Computed values

TPSS predicts that a mercury-for-aluminum substitution (site 1 of 2) in ordered In0.25Ga0.25Al0.5Sb (Pm) (1 in 8) (remark: doubtful: it includes the strain energy of another functional's geometry) has a substitution energy of 0.84 eV.
HSE06@PBE gives Sn3Ge3Se2STe3 (Cm) a computed band gap of 0.29 eV.
PBE+D3(BJ) predicts that InSb3Te6 (Cm) has a formation energy of -0.16 eV/atom.
r2SCAN predicts that the MoVN2(10-10) surface (P-3m1) (9.6 Å film) has a density of states within about 0.2 eV of the Fermi level of 0.467 states/eV per atom.
PBEsol predicts that a bismuth-for-tin substitution (next to 4 Ge) in PbSn2SiGe4 (Pm) (12.5% Bi) has a density of states within about 0.4 eV of the Fermi level of 0.227 states/eV per atom.
PBEsol gives CoLiAs (P4/nmm) (remark: doubtful: it includes the strain energy of another functional's geometry) a formation energy of -0.51 eV/atom.
PBE predicts that PdAgAu2 (P-6m2) has a lattice constant a of 2.887 Å, a lattice constant c of 9.521 Å, a density of 14.70 g/cm³, a mean distance to the nearest neighbour of 2.873 Å and a shortest distance between two atoms of 2.868 Å.
PBE+D3(BJ) gives the ordered GaAs0.6Sb0.4(010) surface (Cm) (4.2 Å film) an electron affinity of 3.61 eV.
PBE gives V2FeMnO7 (C2) a largest spin moment on one atom of 3.835 μB.
HSE06 gives WZ InP a computed widest gap near the Fermi level of 1.307 eV and a computed gap between filled and empty levels of 1.307 eV. Experimentally, InP (P63mc) has a band gap of 1.42 eV (nanostructure, 300 K, photoluminescence).
r2SCAN predicts that the neutral yttrium vacancy (site 2 of 2) in Y3Sc4N7 (C2/m) (42-atom cell, from the pure elements) has a formation energy of 9.03 eV.
PBEsol predicts that the (100) surface of PtGe2 (Pnnm) (11.6 Å film) has a density of states within about 0.2 eV of the Fermi level of 0.500 states/eV per atom.
r2SCAN+rVV10 predicts that a two-dimensional (2D) nanosheet of WS2 (P63/mmc) (2 layers) has a computed band gap of 1.59 eV. As measured, WS2 (monolayer, P63/mmc) has an optical gap of 1.96 eV (monolayer, 300 K, photoluminescence).
PET-MAD-S 1.6 (machine-learned potential) gives MoTiN2 (P-3m1) a volume of 9.9 Å³/atom.
LDA predicts that a two-dimensional (2D) nanosheet of Bi5SbTe9 (Cm) (2 layers) has an electron affinity of 4.73 eV.
PBEsol predicts that a molybdenum-for-niobium substitution in ferroelectric NbLiO3 (1 in 8) (remark: doubtful) has a largest spin moment on one atom of 0.608 μB.